Simulation summary

At the PBEsol level, Nb3ZrCN3 (Pm) ((001)-plane biaxial strain: -2.4%) shows a lattice parameter a of 5.131 Å, a length of lattice vector b of 2.957 Å, a c-axis lattice parameter of 5.531 Å, a ρ of 8.388 g/cm^3, a mean NN distance of 2.174 Å and a distance from zirconium to the closest atom in its first coordination shell of 2.228 Å. At the r²SCAN level, ZrW2NbC4 (Pmm2) (at 5 GPa) shows a lattice parameter a of 3.003 Å, a length of lattice vector b of 5.711 Å, a c-axis lattice parameter of 5.246 Å, a ρ of 11.07 g/cm^3, a mean NN distance of 2.191 Å and a mean bond length between the Zr site and its 6 nearest neighbours of 2.333 Å. According to PBEsol, Na6LiAgS4 (C2/m) ((010)-plane biaxial strain: +2%) has a lattice parameter a of 14.32 Å, a length of lattice vector b of 6.671 Å, a c-axis lattice parameter of 6.509 Å, a ρ of 2.266 g/cm^3, a mean NN distance of 2.564 Å and a distance from sodium to the closest atom in its first coordination shell of 2.754 Å. According to LDA, LaYSc2O6 (Cm) ((001)-plane biaxial strain: -1%) has a lattice parameter a of 13.06 Å, a length of lattice vector b of 3.388 Å, a c-axis lattice parameter of 6.399 Å, a ρ of 5.468 g/cm^3, a mean NN distance of 2.089 Å and a distance from scandium to the closest atom in its first coordination shell of 1.985 Å. According to PBEsol, WRe3B8 (Imm2) has a lattice parameter a of 2.891 Å, a length of lattice vector b of 15.05 Å, a c-axis lattice parameter of 5.014 Å, a ρ of 12.62 g/cm^3, a mean NN distance of 1.944 Å and a distance from rhenium to the closest atom in its first coordination shell of 2.212 Å. According to PBE, Cr2WMoN4 (P3m1) has a lattice parameter a of 2.799 Å, a c-axis lattice parameter of 10.90 Å, a ρ of 9.877 g/cm^3, a mean NN distance of 2.087 Å, a distance from tungsten to the closest atom in its first coordination shell of 2.119 Å and a maximum first-shell W–neighbour separation r_max of 2.122 Å. According to r²SCAN, orthorhombic iridium monosilicide (at a pressure of 2.5 GPa) has a lattice parameter a of 5.539 Å, a length of lattice vector b of 3.227 Å, a c-axis lattice parameter of 6.276 Å, a ρ of 13.05 g/cm^3, a mean NN distance of 2.404 Å and a distance from silicon to the closest atom in its first coordination shell of 2.404 Å. Measurements on IrSi (Pnma) find a = 5.546 Å (powder, on the paper's own axes). Measurements on IrSi (Pnma) at ambient pressure find a density of 13.065 g/cm³ (X-ray). According to PBE, ordered ZnSe0.4Te0.6 (I-4m2) (+1.5% strain applied along the [001] axis) has a lattice parameter a of 4.234 Å, a c-axis lattice parameter of 30.35 Å, a ρ of 5.295 g/cm^3, a mean NN distance of 2.582 Å, a distance from selenium to the closest atom in its first coordination shell of 2.533 Å and a maximum first-shell Se–neighbour separation r_max of 2.534 Å. At the PBEsol level, Mn2NiCo (C2/m) (at a pressure of 7.5 GPa) shows a lattice parameter a of 8.084 Å, a length of lattice vector b of 2.402 Å, a c-axis lattice parameter of 4.150 Å, a ρ of 9.517 g/cm^3, a mean NN distance of 2.384 Å and a mean bond length between the Ni site and its 12 nearest neighbours of 2.418 Å. According to PBEsol, ordered Cd0.5Zn0.5O (P3m1) (-2% strain applied along the [0001] axis) has a lattice parameter a of 3.402 Å, a c-axis lattice parameter of 5.518 Å, a ρ of 6.299 g/cm^3, a mean NN distance of 2.013 Å, a distance from zinc to the closest atom in its first coordination shell of 1.934 Å and a maximum first-shell Zn–neighbour separation r_max of 2.032 Å. According to PBEsol, BaTeO3 (barium tellurite) (P2_1/m) (remark: doubtful) has a lattice parameter a of 4.547 Å. In experiments on BaTeO3 (P21/m), a = 4.633, b = 5.943, c = 7.104 Å (X-ray diffraction, on the paper's own axes). At the PBE+D3(BJ) level, VMoS2Se2 (P-6m2) (at a pressure of 1.5 GPa) shows a lattice parameter a of 3.190 Å, a c-axis lattice parameter of 12.04 Å, a ρ of 5.775 g/cm^3, a mean NN distance of 2.429 Å, a distance from selenium to the closest atom in its first coordination shell of 2.453 Å and a maximum first-shell Se–neighbour separation r_max of 2.453 Å. At the r²SCAN level, ordered Mg1.5Zn1.5Al2N4 (C2) shows a lattice parameter a of 10.75 Å, a length of lattice vector b of 6.781 Å, a c-axis lattice parameter of 5.509 Å, a ρ of 4.045 g/cm^3, a mean NN distance of 1.940 Å and a ∠(a, c) of the conventional cell of 91.46 deg. At the PBEsol level, CoFe (Cmmm) (at a pressure of 2 GPa) shows a lattice parameter a of 2.769 Å, a length of lattice vector b of 3.967 Å, a c-axis lattice parameter of 3.928 Å, a ρ of 8.836 g/cm^3, a mean NN distance of 2.403 Å and a distance from iron to the closest atom in its first coordination shell of 2.403 Å. Experimentally, CoFe (wairauite, Pm-3m) at ambient pressure has a density of 8.23 g/cm³ (calculated from X-ray cell). According to PBE, Ni2Ge (Pnma) (+1.5% biaxial strain in the (010) plane) has a lattice parameter a of 5.236 Å, a length of lattice vector b of 3.779 Å, a c-axis lattice parameter of 7.383 Å, a ρ of 8.641 g/cm^3, a mean NN distance of 2.393 Å and a distance from nickel to the closest atom in its first coordination shell of 2.377 Å. According to PBE, ordered Mg0.5Zn0.5O (P4/mmm) has a lattice parameter a of 3.040 Å, a c-axis lattice parameter of 4.290 Å, a ρ of 5.096 g/cm^3, a mean NN distance of 2.145 Å, a distance from magnesium to the closest atom in its first coordination shell of 2.145 Å and a maximum first-shell Mg–neighbour separation r_max of 2.150 Å.